Within the study of a defect (r2SCAN+rVV10, against HSE06's band edges, with one trapped carrier's self-interaction removed), the P_S defect in Tl3AsS4 fangite is found to have a defect's formation energy in mid-gap, under the growth that favours it of 2.54 eV, a peak energy of the acceptor's emission of 0.69 eV and a defect's classical barrier to capture of 0.30 eV.

Within PBE phonon scattering with HSE06-matched bands in an energy-diffusion equation, 1.15 µm of AlGaP2, doped to 1e15 cm⁻³ is found to have an electrons' drift velocity at breakdown of 0.689 10⁷ cm/s.

hexagonal Ni4BiSb3 (P-6m2) was studied in r2SCAN, where its volume equals 17.7 Å³/atom.

Within r2SCAN, monoclinic Cu2Al4Te7 (C2) is found to have a net magnetic moment of 0.00 μB/atom.

trigonal LiY2CI2 (P-3m1) was studied in r2SCAN, where its net magnetic moment equals 0.00 μB/atom.

Co2FeSi (Fm-3m) was studied in r2SCAN, where its net magnetic moment equals 1.50 μB/atom. Experiment gives it a saturation moment per atom of 1.45 μB (polycrystal, 4.2 K, SQUID magnetometry).

HgAs2O3 (P6/mmm) was studied in optB86b-vdW, where its net magnetic moment equals 0.00 μB/atom.

Within r2SCAN, monoclinic ZnIn2O2Cl4 (C2/m) is found to have a mean electron effective mass of 0.43 m_e.